Task: estimate the HSE06 result for LiCa2SbO in P4/mmm.
Answer: calculated band gap E_g 0.97 eV

Q: What does rev-vdW-DF2 give for GaAlSeS in P3m1 (-3% biaxial strain in the (0001) plane, other dimensions held)?
A: The E_strained − E_unstrained is 18.41 meV per atom and the average in-plane stress (σ_xx + σ_yy)/2 (tensile > 0) is -4.315 GPa.

Task: estimate the Stillinger-Weber (force field) result for Cd4HgSe2Te3 in R3m.
Answer: lowest Γ-point phonon frequency excluding acoustic modes (imaginary reported as negative) 29.42 cm-1

Q: What does r2SCAN give for AgIn in P6_3/mmc?
A: The volume is 22.7 A^3/atom.

Q: What does PET-MAD-S 1.6 (machine-learned potential) give for WNbTi2N2 in P4mm?
A: The E_f is -0.64 eV per atom.

Task: estimate the r2SCAN+rVV10 result for Ru4ZrMg in F-43m (cell parameters taken from MgZrFe4).
Answer: near-Fermi-level density of states (DOS, window half-width ≈ 0.2 eV) 0.874 states/eV per atom

Q: What does MACE-MPA-0 (machine-learned potential) give for Ag4Ge2TeS5 in Cm?
A: The volume is 24.6 A^3/atom.

Q: What does GAM give for AlCo2Ge in P4/mmm (cell parameters taken from Co2AlSi)?
A: The total magnetic moment per atom is 0.30 μ_B/atom.

Task: estimate the HSE06 result for Mg4ZnSe5 in R3m.
Answer: E_f -1.30 eV per atom

Task: estimate the r2SCAN result for scheelite-type MoCaO4 in I4_1/a (under uniaxial strain of +1.5% in the [110] direction).
Answer: E_strained − E_unstrained 0.974 meV per atom and uniaxial stress (+ tensile, − compressive) 1.586 GPa

Q: What does r2SCAN+D3(BJ)-ATM give for AlScY2O6 in C2/m (remark: doubtful: the cell and its end members may not have kept one structure)?
A: The formation energy referenced to the Imma phases of YScO3 and YAlO3 is 16.75 meV per atom.

Q: What does PBEsol give for Ga5N4As in I-4m2?
A: The elastic stiffness coefficient c33 is 193.8 GPa, the elastic stiffness coefficient c44 is 88.21 GPa, the Voigt-Reuss-Hill Poisson ratio ν_VRH is 0.297, the Vickers hardness (empirical model) is 10.48 GPa, the polycrystalline longitudinal sound velocity is 6.311 km/s and the transverse sound velocity v_t of the polycrystalline aggregate is 3.394 km/s.

Q: What does PBEsol give for BeRbK3P2 in R3m?
A: The incompressibility is 18 GPa.

Q: What does LDA give for GaLaCaSi in Amm2?
A: The calculated band gap E_g is 0.00 eV.

Q: What does HISS give for Hf2V3Mn in R-3m?
A: The lowest Γ-point phonon frequency excluding acoustic modes (imaginary reported as negative) is 152.6 cm-1.

Task: estimate the PBEsol result for Hf3CaSrO8 in Cm.
Answer: volume 14.4 A^3/atom

Q: What does HSE06 give for In2Ba in Imma (remark: without LO-TO splitting)?
A: The ω_max(Γ) is 140 cm-1.

Q: What does PBEsol give for AlGa3BAs5 in Imm2?
A: The hole effective mass (harmonic mean over directions) is 0.130 m0, the VRH shear modulus G is 47.92 GPa, the E_VRH is 119.5 GPa, the Voigt-Reuss-Hill Poisson ratio ν_VRH is 0.247 and the Vickers hardness (empirical model) is 7.236 GPa.

Task: estimate the PBEsol result for ZnCdMg2O4 in P-4m2.
Answer: calculated direct gap E_g,dir 1.320 eV

Q: What does rVV10 give for 1T-TiTe2 in P-3m1?
A: The lowest Γ-point phonon frequency excluding acoustic modes (imaginary reported as negative) is 95.19 cm-1.

Q: What does PBEsol give for ordered Sn2.5Si1.5C in R3m (remark: without LO-TO splitting)?
A: The ω_max(Γ) is 734 cm-1.

Q: What does PBEsol give for MgAl2O4 spinel in Fd-3m (-1.2% uniaxial strain along [111])?
A: The lowest Γ-point phonon frequency excluding acoustic modes (imaginary reported as negative) is 252.1 cm-1, the one-third of the trace of the high-frequency dielectric tensor is 3.110, the n_∞ (orientational average) is 1.764 and the linear birefringence (e-ray index minus o-ray index) is -0.007.
Measurements on unstrained MgAl2O4 (Fd-3m) find an electronic permittivity of 3 (from n squared). Measurements on unstrained MgAl2O4 (cubic spinel, Fd-3m) find a refractive index of 1.72 (ceramic).

Q: What does r2SCAN+rVV10 give for GaRuSr2 in R3m (+0.75% biaxial strain parallel to (0001))?
A: The volume is 32.8 A^3/atom.

Task: estimate the MACE-MPA-0 (machine-learned potential) result for CuAgLa2Si2 in P-6m2.
Answer: VRH shear modulus G 35.22 GPa, E_VRH 89.68 GPa, elastic stiffness coefficient c11 134.0 GPa, elastic stiffness coefficient c12 41.05 GPa, elastic stiffness coefficient c13 48.44 GPa and elastic stiffness coefficient c33 72.59 GPa

Task: estimate the r2SCAN result for Sc2C in R-3m.
Answer: mass per unit volume 3.170 g/cm3, mean nearest-neighbor separation 2.291 Å, a-axis lattice constant 3.342 Å, c-axis lattice parameter 16.56 Å and average of the 3 shortest interatomic distances from the Sc site 2.291 Å
Experimentally, Sc2C (R-3m) has a = 3.337, c = 16.346 Å (295 K, powder X-ray diffraction).

Task: estimate the PBEsol+DMFT result for WMoZn2S8 in P2.
Answer: largest screened d-shell local moment in the paramagnetic phase 0.065 μ_B, maximum short-time (τ = 0) d-shell moment 1.750 μ_B and quasiparticle mass enhancement 1.040

Task: estimate the r2SCAN result for AuNi4Lu in F-43m.
Answer: volume 13.4 A^3/atom

Q: What does HSE06 give for MnAlTe in F-43m (remark: not the ground state)?
A: The total magnetic moment per atom is 1.44 μ_B/atom.

Task: estimate the PET-OMat-S (machine-learned potential) result for GaInLi2Se4 in I-4.
Answer: E_f -0.90 eV per atom

Task: estimate the MEAM (force field) result for Pt4Mo in I4/m (+0.5% biaxial strain parallel to (001)).
Answer: lowest Γ-point phonon frequency excluding acoustic modes (imaginary reported as negative) 104.1 cm-1

Q: What does HSE06 give for ZrHfCa2P4 in P2/m (remark: without LO-TO splitting)?
A: The ω_max(Γ) is 336 cm-1.

Task: estimate the r2SCAN+rVV10 result for Zr3SSeTe4 in P3m1 (-1% biaxial strain parallel to (0001)).
Answer: lowest Γ-point phonon frequency excluding acoustic modes (imaginary reported as negative) 19.30 cm-1